Calculated properties

rVV10 gives NbWMo2S8 in P-6m2 a volume per atom of 18.9 A^3/atom. r²SCAN gives sphalerite-type CdTe a volume per atom of 35.3 A^3/atom. In experiments on CdTe (F-43m), the volume is 34.01 Å³/atom (diffraction). PET-MAD-S 1.6 (machine-learned potential) predicts that CaSnO$_2$ in R3m has a volume per atom of 16.8 A^3/atom. SevenNet-0 (machine-learned potential) predicts that rock salt NaI (under 4 GPa) has a volume per atom of 28.7 A^3/atom. In experiments on NaI (Fm-3m) at ambient pressure, the volume is 33.90 Å³/atom (diffraction). SevenNet-l3i5 (machine-learned potential) gives Hg$_5$Se$_2$Te$_3$ in R3m (+2% biaxial strain parallel to (001)) a volume per atom of 35.4 A^3/atom. LDA predicts that TiZrS$_4$ in P3m1 (+1.5% [11$\bar{2}$0] uniaxial strain) has a volume per atom of 19.8 A^3/atom. optB88-vdW predicts that Pt$_2$SSe$_3$ in C2/m (remark: doubtful: it relaxed to a cell whose proportions differ from the given one's by over 8%) has a volume per atom of 21.6 A^3/atom. GGA-PBEsol gives TaC in P3m1 (under 8 GPa) a volume per atom of 13.3 A^3/atom. Experimentally, TaC (Fm-3m) at ambient pressure has a volume of 11.04 Å³/atom (diffraction).